Simulation summary

According to RS-DDH, In4Se3S in Pmm2 has a computed widest gap in the density of states around E$_{F}$ of 1.355 eV and a computed electronic gap between occupied and empty levels of 1.355 eV. According to HSE06, Rb4CuSi2O7 in P-1 has a computed widest gap in the density of states around E$_{F}$ of 3.656 eV, a computed electronic gap between occupied and empty levels of 3.656 eV and a max. atomic spin moment m$_{s}$ of 0.687 μB. In the lab, Si0.5Ge0.5 (alloy, amorphous) shows an optical gap of 1.45 eV (film, hydrogenated a-Si,Ge:H, about 50 at.% Ge, glow discharge, Tauc plot). At the HSE06 level, a $\mathrm{Vac_{Ge}}^{0}$ center (site 1 of 3) in ordered Si$_{0.5}$Ge$_{0.5}$ in P2$_{1}$/m (calculated in a cell of 48 atoms) shows a computed widest gap in the density of states around E$_{F}$ of 0.203 eV and a computed electronic gap between occupied and empty levels of 0.000 eV. At the DSH level, Sr2MnTe2F2 in P-4m2 shows a computed widest gap in the density of states around E$_{F}$ of 3.214 eV, a computed electronic gap between occupied and empty levels of 3.214 eV and a max. atomic spin moment m$_{s}$ of 4.613 μB. According to HSE06, a $\mathrm{Vac_{Rb}}^{0}$ center (7-fold site) in Rb$_{2}$ZnP$_{2}$Se$_{6}$ in P$\bar{1}$ (calculated in a cell of 44 atoms) has a computed widest gap in the density of states around E$_{F}$ of 2.626 eV and a computed electronic gap between occupied and empty levels of 0.000 eV. At the HISS level, a $\mathrm{K_{Na}}^{0}$ center in ordered K$_{0.5}$Na$_{0.5}$MgP in P4mm (calculated in a cell of 24 atoms) shows a computed widest gap in the density of states around E$_{F}$ of 2.613 eV and a computed electronic gap between occupied and empty levels of 2.613 eV. According to LDA, a $\mathrm{Rh_{Sb}}$ center (3-fold site) in Sb$_{2}$AsS$_{2}$ in C2/m (1 in every 12 substituted) has a computed widest gap in the density of states around E$_{F}$ of 0.320 eV and a computed electronic gap between occupied and empty levels of 0.320 eV. According to HSE06, a freestanding sheet of ordered In$_{0.5}$Ga$_{0.5}$Te has a computed widest gap in the density of states around E$_{F}$ of 2.034 eV and a computed electronic gap between occupied and empty levels of 2.034 eV. Experiment gives undoped HgO (Pnma) a band gap of 2.2 eV (at an unstated temperature). At the r²SCAN+rVV10 level, a $\mathrm{Ti_{Hg}}$ center in cinnabar-type mercury oxide (1 in every 12 substituted) shows a computed widest gap in the density of states around E$_{F}$ of 1.289 eV and a computed electronic gap between occupied and empty levels of 1.289 eV. According to SOGGA11-X, a $\mathrm{Fe_{Ni}}$ center in cubic perovskite rubidium nickel fluoride (1 in every 6 substituted) (remark: doubtful) has a computed widest gap in the density of states around E$_{F}$ of 4.973 eV. At the HSE06 level, a neutral N vacancy (site 7 of 8) in Sc4InGa3N8 in P3m1 (48-atom cell) (remark: doubtful: the k-mesh, or the interpolation on it, may be too coarse) shows a computed widest gap in the density of states around E$_{F}$ of 1.681 eV, a total spin magnetic moment of the cell of 0.500 μB and a max. atomic spin moment m$_{s}$ of 0.051 μB. According to BEEF-vdW, a $\mathrm{Cl_{S}}$ center (next to 1 Hg and 3 Mg) in ordered Mg$_{0.25}$Hg$_{0.25}$Zn$_{0.5}$S in R3m (1 in every 16 substituted) has a computed widest gap in the density of states around E$_{F}$ of 0.707 eV and a computed electronic gap between occupied and empty levels of 0.000 eV. As measured, AlP (F-43m) has a band gap of 2.42 eV (298 K). At the r²SCAN+D3(BJ) level, B3 aluminium phosphide shows a computed widest gap in the density of states around E$_{F}$ of 1.905 eV and a computed electronic gap between occupied and empty levels of 1.905 eV. In the lab, undoped SnS2 (P-3m1) shows a band gap of 2.28 eV (single crystal, XPS and inverse photoemission). According to HSE06, a $\mathrm{Zr_{Sn}}$ center in 1T-tin(IV) sulfide (1 in every 9 substituted) has a computed widest gap in the density of states around E$_{F}$ of 1.999 eV and a computed electronic gap between occupied and empty levels of 1.999 eV. According to TPSSh, a $\mathrm{Va_{O}}^{0}$ center (next to 1 Ta) in Ta$_{2}$VO$_{6}$ in C2/m (calculated in a cell of 36 atoms) has a computed widest gap in the density of states around E$_{F}$ of 1.260 eV, a computed electronic gap between occupied and empty levels of 1.260 eV, a total spin magnetic moment of the cell of 12 μB and a max. atomic spin moment m$_{s}$ of 2.641 μB. According to r2SCAN, a neutral Ca vacancy (site 2 of 2) in Ca2MnTaO6 in P21/m (40-atom cell) has a computed widest gap in the density of states around E$_{F}$ of 0.456 eV and a computed electronic gap between occupied and empty levels of 0.000 eV.